Sc$_{2}$SeO$_{5}$ (space group No. 39) by DD-RSH-CAM => calculated smallest direct gap 6.231 eV
CuPt$_{7}$ (space group No. 225), at 10 GPa by DFT-HSE06 => density of states within about 0.2 eV of the Fermi level 0.670 states/eV per atom
SnZnPb$_{3}$S$_{5}$ (space group No. 160) by DFT-PBEsol => volume 23.1 Å³/atom
CoRuO$_{3}$ (space group No. 148) by DFT-r2SCAN (remark: doubtful) => density of states within about 0.2 eV of the Fermi level 0.282 states/eV per atom, spin polarisation near the Fermi level 96.93 %, largest spin moment on one atom 2.116 μB
In$_{2}$NiIr$_{2}$Zr$_{3}$Mg (space group No. 38) by SevenNet-0 (machine-learned potential) => bulk modulus 117 GPa
M-type lutetium orthotantalate (space group No. 15), +1% biaxial strain in the (001) plane by HSEsol => calculated smallest direct gap 5.801 eV
SnPb$_{4}$Se$_{2}$Te$_{3}$ (space group No. 44) by LAK => mean electron effective mass 0.22 m_e
Li$_{4}$Si$_{2}$S$_{5}$O (space group No. 8) by DFT-PBEsol => lowest optical phonon at the zone centre (negative if imaginary) 21.71 cm⁻¹
ScRhGa (space group Pnma) by DFT-r2SCAN => density 7.112 g/cm³, mean distance to the nearest neighbour 2.589 Å, lattice constant a 6.652 Å, lattice constant b 4.325 Å, lattice constant c 7.064 Å, mean distance from the Ga site to its 4 nearest neighbours 2.494 Å
SrCF (space group No. 12) by DFT-PBEsol => formation energy -1.92 eV/atom
Sr3Zn2P4 (space group C2/m) by DFT (LDA) (remark: doubtful: it includes the strain energy of another functional's geometry) => formation energy -0.91 eV/atom
AlB2N2Sb (space group P3m1) by BLYP => calculated band gap 0.00 eV
InAgSeTe (space group No. 160), +2.4% biaxial strain in the (0001) plane by TM (remark: doubtful) => mean Fermi velocity 3.377 10⁵ m/s
CsCl-type zinc monoxide by rSCAN => volume 9.2 Å³/atom; vs lab value: ZnO (P63mc): volume 11.80 Å³/atom (diffraction)
Sn$_{3}$Pd$_{12}$Cr (space group No. 123) by SevenNet-l3i5 (machine-learned potential) => lowest optical phonon at the zone centre (negative if imaginary) 46.73 cm⁻¹
TiCo2Ga (space group Fm-3m) by DFT-PBEsol => volume 11.9 Å³/atom; vs lab value: volume 12.47 Å³/atom (diffraction)
MgMnCo2 (space group R-3m) by HSEsol => density of states within about 0.4 eV of the Fermi level 0.350 states/eV per atom, spin polarisation near the Fermi level -21.64 %, largest spin moment on one atom 4.384 μB
CaPdPO6 (space group P312), -3.6% biaxial strain in the (0001) plane, other dimensions held by HISS (remark: doubtful: the average over energy may be far from the value at the Fermi level itself, and can even change the other way) => density of states within about 0.2 eV of the Fermi level 0.459 states/eV per atom
VTiZrN$_{3}$ (space group No. 156), +1.6% biaxial strain in the (0001) plane by DFT-PBEsol => calculated band gap 0.00 eV
AlSiSb (space group No. 156), +3% biaxial strain in the (11-20) plane by DFT-r2SCAN => lattice constant a 4.266 Å, lattice constant c 10.71 Å, density 3.558 g/cm³, mean distance to the nearest neighbour 2.580 Å, shortest distance from Si to its first shell of neighbours 2.518 Å, longest distance from Si to its first shell of neighbours 2.661 Å
Cu2HgSnSSe3 (space group Cm), -1.5% uniaxial strain along [001], other dimensions held by DFT-r2SCAN => mean distance to the nearest neighbour 2.386 Å, shortest distance from Sn to its first shell of neighbours 2.458 Å, longest distance from Sn to its first shell of neighbours 2.574 Å
manganese monoselenide (space group No. 194), spins up-up-down-down by mBEEF (remark: doubtful: it relaxed to a cell whose proportions differ from the given one's by over 8%) => net magnetic moment 0.00 μB/atom
Ga$_{6}$PdBa (space group No. 123), +2% biaxial strain in the (001) plane by DFT-r2SCAN => strain normal to the (001) plane -1.426 %
AlSrGeH (space group No. 156) by DFT-PBEsol (remark: without LO-TO splitting) => highest zone-center phonon frequency 1208 cm-1; vs lab value: highest zone-centre phonon 1250 cm⁻¹ (powder, infrared and inelastic neutron scattering)